Simulation summary

Crystal	Space group	Case	observed	Method	Remark	Result
MnP-type nickel monosilicide	Pnma, no. 62	-	formation enthalpy -85.9 kJ/mol	hybrid DFT (HSE06)	-	ΔE_f -0.52 eV/atom
L12 Pd3Sn	-	-	volume 15.71 Å³/atom (diffraction)	rev-vdW-DF2	-	mean atomic volume 16.1 Å³/atom
chalcopyrite copper gallium selenide	I-42d, no. 122	-	volume 21.76 Å³/atom (293 K, diffraction)	r2SCAN+D4	-	mean atomic volume 21.5 Å³/atom
InNbO4	P2/c	-	a = 4.836, b = 5.771, c = 5.144 Å (powder X-ray diffraction, on the paper's own axes)	AM05	-	a-axis lattice constant 4.852 angstrom; b lattice parameter 5.808 angstrom; c-axis lattice parameter 5.147 angstrom; lattice angle β 91.00 deg
tetragonal Cr5Ge3	I4/mcm, no. 140	-	-	HSE06+D3	-	Cr spin moment 3.43 Bohr magnetons
B1 potassium fluoride	-	using the r²SCAN-relaxed structure	band gap 10.7 eV (rocksalt)	DD-RSH-CAM	-	calculated energy band gap 12.74 eV
xenotime YPO4	I41/amd	-	-	PBEsol, harmonic, on the crystal relaxed again in that	-	highest phonon frequency as q → 0 including the nonanalytic term 1160 1/cm
rhombohedral indium(III) fluoride	R-3c, no. 167	-	formation enthalpy -1189.9 kJ/mol (298 K)	DFT (PBEsol)	-	ΔE_f -2.50 eV/atom
Na2O	Fm-3m	-	formation enthalpy -418 kJ/mol (C1 (antifluorite), 298 K)	hybrid DFT (HSE06)	-	ΔE_f -1.20 eV/atom
delta′-LiAl3	Pm-3m, no. 221	-	-	RPBE	-	mean atomic volume 16.7 Å³/atom
Ca2CuO3	Immm	-	ordered moment 0.09 μB (quasi one-dimensional corner-sharing Cu-O chain structure, single crystal, for Cu, zero-field muon spin relaxation)	r2SCAN+D4	-	Cu spin moment 0.48 Bohr magnetons
orthorhombic magnesium tetraboride	Pnma, no. 62	-	formation enthalpy -105.1 kJ/mol (298 K)	optB86b-vdW	-	ΔE_f -0.15 eV/atom
spinel CdIn2O4	Fd-3m	-	a = 9.166 Å (spinel, powder)	MS2	-	a-axis lattice constant 9.196 angstrom
bromellite (beryllia)	-	-	volume 6.90 Å³/atom (diffraction)	vdW-DF2	-	mean atomic volume 7.2 Å³/atom
monoclinic Ba(IO3)2·H2O	C2/c, no. 15	-	-	optB86b-vdW	-	calculated E_g (direct) 3.64 eV
dioptase (CuSiO3·H2O)	-	-	-	r2SCAN0	-	Cu spin moment 0.81 Bohr magnetons
cubic perovskite potassium tantalum oxide	-	-	-	DFT-LDA	-	highest phonon frequency as q → 0 including the nonanalytic term 816 1/cm
tetragonal CsInCl3	I4/m, no. 87	-	-	rVV10	-	a-axis lattice constant 16.964 angstrom; c-axis lattice parameter 11.064 angstrom
rhombohedral bismuth	-	-	a = 4.55, c = 11.862 Å (rhombohedral)	LAK	-	a-axis lattice constant 4.620 angstrom; c-axis lattice parameter 13.785 angstrom
Zn2PN3	Cmc21	-	a = 9.418, b = 5.44, c = 4.948 Å (powder X-ray diffraction, on the paper's own axes)	revPBE	-	a-axis lattice constant 9.471 angstrom; b lattice parameter 5.537 angstrom; c-axis lattice parameter 5.012 angstrom
h-holmium manganite	-	-	-	PBE+D3	in its own antiferromagnetic order; 4f moments left out	net spin moment 0.00 μB/atom
Eu3S4	I-43d	-	volume 20.52 Å³/atom (diffraction)	revPBE	-	mean atomic volume 23.2 Å³/atom
hexagonal Nd3Ga3Ge2O10S3	P-62c, no. 190	-	-	MS2	-	ΔE_f -2.21 eV/atom
zinc-blende AlP	F-43m	-	zone-centre TO phonon 54.3 meV, or 438 cm⁻¹	r2SCAN+rVV10	-	Γ-point TO mode frequency 442 1/cm